Calculated properties

Measurements on SrO (Fm-3m) find a C44 of 56 GPa (NaCl type, single crystal, 298 K). When rock salt SrO in Fm-3m is calculated with vdW-DF2, the second-order elastic constant C<sub>33</sub> is 159 GPa, the second-order elastic constant C<sub>44</sub> is 53.8 GPa and the second-order elastic constant C<sub>66</sub> is 53.8 GPa.
As measured, AlFe3 (Fm-3m) has a = 5.793 Å (D03, XRD). When AlFe<sub>3</sub> in Fm-3m is calculated with rVV10, the a-axis length is 5.752 Å.
We ran vdW-DF2 on CsCl-type RhY and found that its spin contribution to the Rh magnetic moment is 0.00 μ_B.
When spinel Cr<sub>2</sub>HgSe<sub>4</sub> is calculated with PBE+D3 (remark: D3 may have made this false), the volume is 22 Å³ per atom.
Measurements on Cd3Cs2Te4 (Ibam) find a band gap of 2.45 eV (single crystal, direct, undoped). When Cd<sub>3</sub>Cs<sub>2</sub>Te<sub>4</sub> in Ibam is calculated with r2SCAN+D4, the calculated smallest valence-to-conduction band separation at the same k-point is 2.21 eV.
In the lab, In2O3 (Ia-3) shows a = 10.14 Å (cubic). We ran r2SCANh on bixbyite In<sub>2</sub>O<sub>3</sub> and found that its a-axis length is 10.122 Å.
In experiments on VTbO4 (I41/amd), the C11 is 240 GPa and the C12 is 55 GPa. We ran PBE+D3 on VTbO<sub>4</sub> in I4<sub>1</sub>/amd and found that its polycrystalline shear modulus G is 49.4 GPa, its Young's modulus (isotropic average) is 132 GPa, its aggregate Poisson's ratio is 0.337, its second-order elastic constant C<sub>11</sub> is 247 GPa, its second-order elastic constant C<sub>12</sub> is 46.9 GPa and its second-order elastic constant C<sub>13</sub> is 84.5 GPa.
In the lab, Li2Te (Fm-3m) shows a volume of 22.93 Å³/atom (diffraction). When antifluorite Li<sub>2</sub>Te in Fm-3m is calculated with DFT (PBEsol), the volume is 22 Å³ per atom.